[HSE] PbZnO2 (space group P4mm), sheet, 4 layers: calculated minimum direct band gap = 1.775 eV
[HSE06@PBE] cubic tripotassium antimonide, (110) facet, thickness t = 5.9 Å: calculated minimum direct band gap = 0.582 eV; vs experimental value: K3Sb (cubic, Fm-3m): band gap 1.4 eV (p-type photocathode)
[PBE0@PBE] ordered WS0.5Se1.5 (space group P2/m, no. 10): calculated minimum direct band gap = 2.288 eV
[r²SCANh+D4] alpha-cadmium(II) sulfate, (100) facet, thickness t = 16.3 Å: calculated minimum direct band gap = 5.040 eV
[GGA-PBE] ZnSnO3 (space group C2/m), (001) surface, 23.0 Å film: calculated minimum direct band gap = 1.571 eV; vs experimental value: bulk ZnSnO3 (R-3): optical gap 3.7 eV (at an unstated temperature, by optical absorption)
[RPBE+D3] SnSSe (space group C2/m), sheet, 2 layers: calculated minimum direct band gap = 1.113 eV
[HSE06@PBE] fergusonite YNbO4 (space group C2/c): calculated minimum direct band gap = 5.754 eV; vs experimental value: band gap 4.56 eV (monoclinic fergusonite, powder, 300 K, diffuse reflectance)
[revPBE] ordered CdSe0.8Te0.2 (space group I-4m2, no. 119), (100) facet, thickness t = 4.5 Å: calculated minimum direct band gap = 1.865 eV; vs experimental value: CdSe0.8Te0.2 (alloy, P63mc): band gap 1.56 eV (film, optical absorption)
[RPBE] KO4Cl, (001) slab, thickness of about 7 Å, with substitution of the outermost O by Se: calculated minimum direct band gap = 1.149 eV
[HSE06@PBE] ordered PbS0.5Se0.5 (space group P4/nmm, no. 129), (100) facet, thickness t = 6.4 Å: calculated minimum direct band gap = 1.589 eV; vs experimental value: bulk PbS0.5Se0.5 (alloy, Fm-3m): band gap 0.33 eV (300 K)
[HSE06@PBE] ZnHgCdTe3 (space group Imm2, no. 44), (100) facet, thickness t = 4.5 Å: calculated minimum direct band gap = 2.325 eV
[LDA] ordered Ge0.75Si0.25 (space group R3m, no. 160), (11-20) facet, 5.9 Å slab, dangling bonds saturated with H: calculated minimum direct band gap = 1.397 eV
[LDA (VWN)] zinc-blende indium(III) phosphide: calculated minimum direct band gap = 0.210 eV; vs experimental value: band gap 1.41 eV (zincblende, 0 K)
[RPBE] alpha-germanium monoselenide, isolated sheet, 3 layers thick: calculated minimum direct band gap = 1.033 eV; vs experimental value: GeSe (Pnma): smallest direct gap 1.52 eV (nanostructure, 4 layers, diffuse reflectance)
[GGA-PBE] AlGaNAs (space group P3m1, no. 156), (11-20) facet, thickness t = 3.6 Å: calculated minimum direct band gap = 2.186 eV
[HSE] ordered In0.4Ga0.4Al0.2P (space group Imm2, no. 44), (010) facet, thickness t = 4.0 Å: calculated minimum direct band gap = 2.492 eV